PBE+D3(BJ) run on SiSe2 in #72 finished: lattice constant a = 5.856 Å, lattice constant b = 9.465 Å, lattice constant c = 5.838 Å; vs lab value: a = 5.76, b = 6.03, c = 9.76 Å (diffraction, on the paper's own axes)
PBE run on Ni2B in #140 finished: lattice constant a = 4.974 Å, lattice constant c = 4.267 Å; vs lab value: a = 4.992, c = 4.247 Å
PBE run on rock-salt SrS in #225 finished: lattice constant a = 6.062 Å, density = 3.569 g/cm³, mean distance to the nearest neighbour = 3.031 Å, mean distance from Sr to its 6 nearest neighbours = 3.031 Å; vs lab value: a = 6.02 Å, density = 3.7 g/cm³ (cubic, 288 K)
r2SCAN run on Cd4Se3Te in Pmm2, Al substituting for Cd (next to 4 Se), 12.5% Al finished: lattice constant a = 4.417 Å, lattice constant b = 8.877 Å, lattice constant c = 6.146 Å, mean distance from the doped site to its 4 nearest neighbours = 2.453 Å, change in volume per atom = -0.890 %
PBEsol run on ordered Mo0.5W0.5S2, ultrathin sheet finished: lattice constant a = 3.144 Å, lattice constant b = 5.446 Å, mean distance to the nearest neighbour = 2.393 Å, height between the outermost atoms = 3.124 Å, mean distance from Mo to its 6 nearest neighbours = 2.395 Å
PBEsol run on ZnHgSeSO8 in #6 finished: lattice constant a = 4.857 Å, lattice constant b = 6.368 Å, lattice constant c = 4.886 Å
PBEsol run on GaAs in #119, substitutional Zn impurity at the Ga site, -3% biaxial strain in the (001) plane, 1/16 doping finished: lattice constant a = 3.883 Å, lattice constant c = 5.864 Å, mean distance from the doped site to its 4 nearest neighbours = 2.394 Å, change in volume per atom = -0.155 %
PBE run on ordered Mg0.5Zn0.5WO4 in #3, substitutional N impurity at the O site (site 3 of 4), 1 in every 16 substituted finished: lattice constant a = 4.741 Å, lattice constant b = 5.801 Å, lattice constant c = 5.006 Å, mean distance from the doped site to its nearest neighbour = 1.868 Å, change in volume per atom = 0.894 %
r2SCAN run on SnSi5C6 in #156 finished: lattice constant a = 3.159 Å, lattice constant c = 15.59 Å
LDA run on NiCoSi4 in #166 finished: lattice constant a = 3.751 Å, lattice constant c = 18.40 Å
r2SCAN run on WMoSi2C4 in P3m1, Ga substituting for Si (site 1 of 2), 1 in 8 finished: lattice constant a = 3.118 Å, lattice constant c = 11.03 Å, mean distance from the doped site to its 4 nearest neighbours = 2.016 Å, change in volume per atom = 1.043 %
r2SCAN run on GaNi2Mg in #225 finished: lattice constant a = 5.847 Å, density = 7.025 g/cm³, mean distance to the nearest neighbour = 2.532 Å, shortest distance between two atoms = 2.532 Å